Computed values

Calculations on the (11$\bar{2}$0) face of MgPb$_{3}$S$_{4}$ (magnesium lead sulfide) (space group R$\bar{3}$m, rhombohedral) (film thickness 4.0 Å) with r2SCAN yield a computed bandgap of 2.71 eV.
Calculations on the (010) iridium sesquisulfide surface (space group Pbcn, orthorhombic) (film thickness 6.0 Å) with mBEEF yield a computed bandgap of 0.00 eV.
Calculations on InBiS$_{2}$ (indium bismuth sulfide) (space group Cm, monoclinic) with HSE06 yield a computed bandgap of 0.97 eV.
Calculations on the (010) surface of Fe5PtPdNi3 (space group Amm2) (7.2 Å film) with SOGGA yield a computed bandgap of 0.00 eV.
With HISS, we obtain for the (11$\bar{2}$0) face of BaNi$_{3}$ intermetallic (space group R$\bar{3}$m, rhombohedral) (film thickness 6.1 Å) a computed bandgap of 0.00 eV.
With HISS, we obtain for the (10$\bar{1}$0) face of La$_{6}$IrSn$_{2}$ intermetallic (space group P$\bar{6}$2m, hexagonal) (film thickness 7.3 Å) a computed bandgap of 0.00 eV.
Calculations on the (001) surface of Hf5Ru6Sn (space group Immm) (13.6 Å film) with HSE06 yield a computed bandgap of 0.00 eV.
Calculations on the (10$\bar{1}$1) face of Sr$_{4}$Pt$_{2}$Au intermetallic (space group R$\bar{3}$m, rhombohedral) (film thickness 8.8 Å) with HSE06 yield a computed bandgap of 0.00 eV.
With r2SCAN, we obtain for Be$_{2}$P$_{4}$SiSn (space group I$\bar{4}$, tetragonal) a computed bandgap of 1.17 eV.
Calculations on the (100) surface of LaRhSiN (space group P4/nmm) (4.0 Å film) with HSE06 yield a computed bandgap of 0.00 eV.
With HISS+SOC, we obtain for the (11-20) surface of PbVAsO6 (space group P312) (5.0 Å film) a computed bandgap of 4.51 eV.
Calculations on AlGa$_{2}$In$_{2}$P$_{4}$Sb (space group Pm, monoclinic) with r²SCAN+rVV10 yield a computed bandgap of 0.00 eV.
Calculations on the (100) face of BaAg$_{4}$Sb$_{2}$ (barium silver antimonide) (space group P4$_{2}$/mnm, tetragonal) (film thickness 12.7 Å) with vdW-DF3-opt2 yield a computed bandgap of 0.00 eV.
Calculations on a free-standing 2D crystal of NbPtS$_{2}$Se$_{2}$ (space group Pm, monoclinic) (5-layer-thick film) with PBEsol yield a computed bandgap of 0.00 eV.
Calculations on HfTaNb$_{2}$S$_{8}$ (hafnium tantalum niobium sulfide) (space group C2/m, monoclinic) with HSE06+D3(BJ) yield a computed bandgap of 0.00 eV.
With HSE06, we obtain for anatase (titania) a computed bandgap of 3.61 eV. In experiments on it, the band gap is 3.2 eV (anatase).
Calculations on the (010) face of Cs$_{3}$IrF$_{6}$ (cesium iridium fluoride) (space group C2/m, monoclinic) (film thickness 9.6 Å) with HSE06 yield a computed bandgap of 3.26 eV.
Calculations on the (100) surface of PdAgF4 (space group C2/m) (14.3 Å film) with r2SCAN yield a computed bandgap of 0.00 eV.
With HSE06, we obtain for the (110) face of Sc$_{8}$AgGa$_{2}$ intermetallic (space group C2/m, monoclinic) (film thickness 13.3 Å) a computed bandgap of 0.00 eV.
Calculations on Sc$_{2}$Hf$_{3}$Co$_{2}$ intermetallic (space group P$\bar{1}$, triclinic) with HSE12 yield a computed bandgap of 0.00 eV.
With HSE06, we obtain for Ba$_{2}$PdSn$_{6}$ intermetallic (space group P$\bar{3}$m1, trigonal) a computed bandgap of 0.00 eV.
With r2SCAN, we obtain for LaPdAs (lanthanum palladium arsenide) (space group P6$_{3}$/mmc, hexagonal) a computed bandgap of 0.00 eV.
With r²SCANh, we obtain for Na$_{2}$CaBr$_{4}$ (sodium calcium bromide) (space group C2/m, monoclinic) a computed bandgap of 5.63 eV.
With HSE12, we obtain for the (110) surface of PbSe2 (space group Pa-3) (5.1 Å film) a computed bandgap of 2.04 eV.